Simulation summary

DFT-PBEsol run on AgMgY4 (P4/mmm) finished: elastic constant C33 = 47.30 GPa, elastic constant C44 = 37.97 GPa, Drude plasma energy (mean over directions) = 2.857 eV, Drude plasma energy (in the basal plane) = 3.290 eV, Drude plasma energy (along c) = 1.685 eV, resistivity times mean free path, ρλ (mean over directions) = 13.98 10⁻¹⁶ Ω m²
revTPSS run on Pt3S2Se4 (P3m1) (remark: doubtful: it includes the strain energy of another functional's geometry) finished: formation energy = -0.3 eV per atom
DFT-r2SCAN run on chalcopyrite copper gallium telluride (I-42d) finished: lattice constant a = 6.032 Å, lattice constant c = 12.02 Å, density = 5.901 g/cm³, mean distance to the nearest neighbour = 2.590 Å, mean distance from Cu to its 4 nearest neighbours = 2.570 Å; vs experimental value: a = 6 Å (chalcopyrite, 300 K), density 5.99 g/cm³ (chalcopyrite)
DFT-r2SCAN run on NbBiSn2O6 (R3) (remark: doubtful: it includes the strain energy of another functional's geometry) finished: formation energy = -1.8 eV per atom
optB88-vdW run on CuIrW2 (Cmmm) finished: density of states within about 0.2 eV of the Fermi level = 0.647 states/eV per atom
DFT-r2SCAN run on AuKC2 (P42/mmc), -2.4% biaxial strain in the (001) plane (remark: without LO-TO splitting) finished: highest zone-center phonon = 2143 cm⁻¹; vs experimental value: unstrained AuKC2 (P4/mmm): highest zone-centre phonon 1997 cm⁻¹ (powder, Raman)
r2SCAN-L run on SnCuY (P63mc) finished: formation energy = -0.6 eV per atom
EAM (force field) run on Ni2W3 (C2/m) finished: volume = 14 Å³ per atom
DFT-HSE06 run on RbScF2BrCl (I4/mmm) finished: hole mass (harmonic mean over directions) = 1.585 m_e, shear modulus (Hill average) = 20.68 GPa, Young's modulus (Hill average) = 53.12 GPa, highest zone-centre vibration of the computed cell = 555.2 cm⁻¹, energy of mixing from RbScF2Cl2 and RbScF2Br2 in the P4/mmm structure = 4.652 meV/atom, Poisson's ratio (Hill average) = 0.284
DFT (LDA) run on MoNbB2 (Pmc21) finished: density of states within about 0.2 eV of the Fermi level = 0.412 states/eV per atom
DFT-PBEsol run on 3R-copper scandium oxide finished: density = 4.569 g/cm³, mean distance to the nearest neighbour = 1.982 Å, lattice constant a = 3.176 Å, lattice constant c = 17.54 Å, mean distance from the Cu site to its 6 nearest neighbours = 2.076 Å; vs experimental value: a = 3.223, c = 17.071 Å (3-layer polytype, powder X-ray diffraction)
HISS run on Al3GaInP5 (Imm2), +0.5% biaxial strain in the (001) plane finished: calculated band gap = 2.6 eV
DFT-PBEsol run on zinc tin arsenide (P-4m2) finished: volume = 25 Å³ per atom; vs experimental value: ZnSnAs2 (I-42d): volume 25.04 Å³/atom (diffraction)
DFT-HSE06 run on Ca3Na3P2Sb (P-62m), on the lattice of Na3Sr3P2Sb finished: calculated band gap = 1.1 eV
DFT (LDA) run on InSrCsI6 (P312) (remark: doubtful: it includes the strain energy of another functional's geometry) finished: formation energy = -1.4 eV per atom
DFT-r2SCAN run on Ni2BaSi2N (I4/mmm) finished: density = 5.804 g/cm³, mean distance to the nearest neighbour = 2.111 Å, lattice constant a = 3.996 Å, lattice constant c = 11.64 Å, mean distance from the Ni site to its 4 nearest neighbours = 2.318 Å